orthorhombic AlOZr<sub>3</sub> (space group Cmcm) by r2SCAN meta-GGA => elastic constant (C11) 219 GPa, elastic constant (C12) 120 GPa, elastic constant (C13) 105 GPa, elastic constant (C22) 215 GPa, elastic constant (C23) 92.9 GPa, elastic constant (C33) 250 GPa
monoclinic CsF<sub>7</sub>Sb<sub>2</sub> (space group C2/c) by r2SCAN meta-GGA => volume 18.3 Å³ per atom [lab value: volume = 18.58 Å³/atom (diffraction)]